{"formula": "Zn3Hg2Se2Te3", "sg": "R3m", "xc": "DFT (LDA)", "energy of formation [eV/atom]": -0.35}
{"formula": "Ni3CuMo2Ti6", "sg": "I4mm", "xc": "HSEsol", "density of states within about 0.4 eV of the Fermi level [states/eV per atom]": 0.743}
{"formula": "Sr2Au2MgO2Se2", "sg": "I4/mmm", "xc": "DFT-r2SCAN", "energy of formation [eV/atom]": -1.72}
{"formula": "MgZnSe2", "sg": "Pmc21", "xc": "DFT (LDA)", "hole mass (harmonic mean over directions) [m_e]": 0.371}
{"formula": "AlGa2N2Sb", "sg": "P3m1", "xc": "DFT-PBEsol", "volume [Å³/atom]": 15.8}
{"formula": "Sn2AsS", "sg": "R-3m", "xc": "DFT-HSE06", "remark": "doubtful: it includes the strain energy of another functional's geometry", "energy of formation [eV/atom]": -0.13}
{"formula": "In2MgGeN4", "sg": "I-4", "case": "using the MgGa2GeN4 cell parameters", "xc": "HLE17", "computed band gap [eV]": 2.13}
{"formula": "RbO2Cl", "sg": "Cmcm", "case": "+1% biaxial strain in the (001) plane", "xc": "DFT-r2SCAN", "longest distance from O to its first shell of neighbours [Å]": 1.574, "strain normal to the (001) plane [%]": -0.750}
{"formula": "Al2In2PSb3", "sg": "R3m", "xc": "PET-OMAD-S (machine-learned potential)", "elastic constant C44 [GPa]": 19.99, "Poisson's ratio (Hill average)": 0.310, "Vickers hardness (empirical estimate) [GPa]": 3.306, "longitudinal speed of sound in a polycrystal [km/s]": 4.060, "transverse speed of sound in a polycrystal [km/s]": 2.131, "elastic Debye temperature [K]": 230.2}
{"formula": "Ti2InC", "sg": "R3m", "xc": "DFT-HSE06", "computed band gap [eV]": 0.00, "experiment": "Ti2InC (P63/mmc): band gap 0 eV (a metal, no gap)"}
{"formula": "Ga2B2AsPSb2", "sg": "C2", "xc": "PET-OMat-S+D3(BJ) (machine-learned potential)", "energy of formation [eV/atom]": 0.07}
{"formula": "TiZrHf2O8", "sg": "Cmm2", "case": "biaxial ε∥ = -1.2%, (001) plane", "xc": "HSEsol", "volume [Å³/atom]": 11.6}
{"formula": "AlPt2Mg", "sg": "P4/mmm", "xc": "DFT-PBEsol", "phonon-limited resistivity at 300 K [μΩ cm]": 4.2}
{"formula": "B20 manganese silicide", "sg": "P2_13", "xc": "DFT-r2SCAN", "remark": "without LO-TO splitting", "top optical phonon [cm-1]": 447, "experiment": "highest zone-centre phonon 447 cm⁻¹ (single crystal, 288 K, Raman scattering)"}
{"formula": "Ga2In3P5", "sg": "I-4m2", "xc": "GFN1-xTB (tight binding)", "lowest optical phonon at the zone centre (negative if imaginary) [cm⁻¹]": 49.66}
{"formula": "CsKBrI", "sg": "R3m", "xc": "DFT-PBEsol", "remark": "without LO-TO splitting", "top optical phonon [cm-1]": 111}